hcp Ni [P63/mmc], (0001) surface, 6.0 Å film by PBEsol → magnetic moment 0.65 μ_B/atom
2H-vanadium disulfide, two-dimensional crystal, layer count 3 by PBE+D3(BJ) → magnetic moment 0.29 μ_B/atom
FeCoNi [Imm2, #44] by PBEsol → magnetic moment 1.59 μ_B/atom; vs lab value: Fe0.333Co0.333Ni0.333 (alloy, Fm-3m): saturation moment per atom = 1.702 μB (5 K, SQUID magnetometry)
L10 NiFe (110) surface [P4/mmm, #123], 5.3 Å thick by PBEsol → magnetic moment 1.74 μ_B/atom
FeCoB [Fmmm], (110) surface, 3.6 Å film by PBEsol → magnetic moment 1.09 μ_B/atom
Fe$_5$Co [Cmmm, #65] by r²SCAN → magnetic moment 2.51 μ_B/atom
CoCrS$_2$Br$_2$ [Pmm2, #25], two-dimensional crystal, 1-layer by LDA → magnetic moment 0.49 μ_B/atom
Ti$_2$CrN$_3$ [Immm, #71] by optB86b-vdW → magnetic moment 0.31 μ_B/atom
Ba2Mn2OSe2F2 [I4/mmm], (100) surface, 8.5 Å film by AM05 → magnetic moment 0.91 μ_B/atom
Co$_2$Cu [P2/m, #10] by r2SCAN+rVV10 → magnetic moment 1.23 μ_B/atom
Mg2ZnCuO4 [Pm] by PBEsol → magnetic moment 0.12 μ_B/atom
2H-VTe2 [P63/mmc] by rev-vdW-DF2 → magnetic moment 0.28 μ_B/atom
Co [Fm-3m], (110) surface, 11.0 Å film by PBE → magnetic moment 1.71 μ_B/atom
CoNiB (010) surface [Ima2, #46], 7.4 Å thick by PBEsol → magnetic moment 0.23 μ_B/atom
Ti3ZrCrN5 [Cm] by WC → magnetic moment 0.17 μ_B/atom
chromium gallium carbide MAX phase (10-10) surface, 12.3 Å thick by PBEsol → magnetic moment 0.28 μ_B/atom
cementite (iron carbide) [Pnma, #62], (100) facet, 5.0 Å thick by PBE → magnetic moment 1.74 μ_B/atom
Ca$_2$Ti$_2$MnO$_8$ (110) surface [C2/m, #12], 5.2 Å thick by r²SCAN → magnetic moment 0.23 μ_B/atom
L12 Ni3Fe [Pm-3m] by r²SCAN → magnetic moment 1.32 μ_B/atom; vs lab value: saturation moment per atom = 1.183 μB (magnetic induction)
CrPCl [P3m1, #156], two-dimensional crystal, 1-layer by LDA → magnetic moment 0.67 μ_B/atom
B-phase vanadium dioxide (100) surface, 17.2 Å thick by PBEsol → magnetic moment 0.33 μ_B/atom
VNbO$_4$ (100) surface [I-4m2, #119], 7.7 Å thick by PBEsol → magnetic moment 0.32 μ_B/atom
CoRu [R-3m] by LDA → magnetic moment 0.00 μ_B/atom
Rb$_2$ZnNiCl$_6$ [P-3m1, #164] by PBEsol → magnetic moment 0.20 μ_B/atom